Calculated properties

1. Ru₂AlCu (space group R3̄m): DFT-r2SCAN volume 13.3 Å³ per atom
2. SnPbTi₂O₆ (space group P4mm): DFT-r2SCAN hole mass (harmonic mean over directions) 0.582 m_e
3. wurtzite ZnTe (space group P63mc): DFT-r2SCAN (remark: without LO-TO splitting) highest zone-center phonon frequency 177 cm⁻¹ [experiment: ZnTe (F-43m): highest zone-centre phonon 176.8 cm⁻¹ (inelastic neutron scattering at room temperature)]
4. WVTiC₃ (space group P6̄): PET-OMat-S (machine-learned potential) bulk modulus 290 GPa
5. ordered Ba₀.₂₅Sr₀.₇₅Al₂ (space group P3m1): DFT-HSE06 (remark: doubtful: it includes the strain energy of another functional's geometry) formation energy -0.23 eV per atom
6. ordered In₀.₂₅Al₀.₇₅P₀.₅Sb₀.₅ (space group C2): DFT-PBEsol (remark: doubtful) static dielectric constant 13.4
7. LaNiZnGe (space group R3m): DFT-HSE06 calculated band gap 0.00 eV
8. CdSnSiO₅ (space group C2/c), at p = 8 GPa: DFT-r2SCAN lowest optical phonon at the zone centre (negative if imaginary) 21.38 cm⁻¹
9. Au2AgCuIn2 (space group C2): r2SCAN-L density of states within about 0.2 eV of the Fermi level 0.253 states/eV per atom
10. TlInSeI₆ (space group I4̄): PET-MAD-S 1.6 (machine-learned potential) volume 38.6 Å³ per atom
11. Cu7Si (space group Fm-3m), -1% uniaxial strain along [110]: DFT-r2SCAN (remark: without LO-TO splitting) highest zone-center phonon frequency 294 cm⁻¹
12. Lu2AsPO8 (space group I-4m2): PET-OMAD-S (machine-learned potential) volume 12.3 Å³ per atom
13. V3Ru2Ir (space group C2/m): DFT-r2SCAN lowest optical phonon at the zone centre (negative if imaginary) -50.57 cm⁻¹
14. ordered ReSTe₀.₇₅Se₀.₂₅ (space group R3m): vdW-DF3-opt1 formation energy -0.47 eV per atom
15. NbTiSi (space group I4/mmm), keeping the ZrTiSi lattice: DFT-PBEsol density of states within about 0.2 eV of the Fermi level 0.730 states/eV per atom
16. Ge2Ga2Se5 (space group R3m): TASK density of states within about 0.2 eV of the Fermi level 0.145 states/eV per atom
17. ordered ReS₀.₅Se₀.₅Te (space group R3m): TASK density of states within about 0.2 eV of the Fermi level 0.446 states/eV per atom, spin polarisation near the Fermi level 81.24 %, largest spin moment on one atom 1.191 μB
18. ordered HgS₀.₅Se₀.₅ (space group I4̄2d): DFT-PBEsol bulk modulus 56 GPa
19. SrNiAuZn (space group R3m): OFR2 formation energy -0.36 eV per atom
20. YMnNiGe₂ (space group F222): DFT (LDA) density of states within about 0.4 eV of the Fermi level 0.894 states/eV per atom, spin polarisation near the Fermi level -16.31 %, largest spin moment on one atom 1.231 μB
21. WNi₂ (space group Immm): DFT-PBEsol density of states within about 0.2 eV of the Fermi level 0.600 states/eV per atom, mean Fermi velocity 4.155 10⁵ m/s, shear modulus (Hill average) 115.5 GPa, Young's modulus (Hill average) 304.6 GPa, Poisson's ratio (Hill average) 0.318, longitudinal speed of sound in a polycrystal 5.587 km/s
22. wolframite-type GaNbO₄: DFT-PBEsol static dielectric constant 26.4
23. AuGaSSe (space group I212121): OFR2 volume 22.3 Å³ per atom
24. ordered In₀.₂₅Ga₀.₇₅Sb₀.₂₅As₀.₇₅ (space group Amm2), at p = 1 GPa: DFT-r2SCAN lattice constant a 4.141 Å, lattice constant b 8.300 Å, lattice constant c 11.75 Å, density 5.516 g/cm³, mean distance to the nearest neighbour 2.483 Å, shortest distance from Ga to its first shell of neighbours 2.438 Å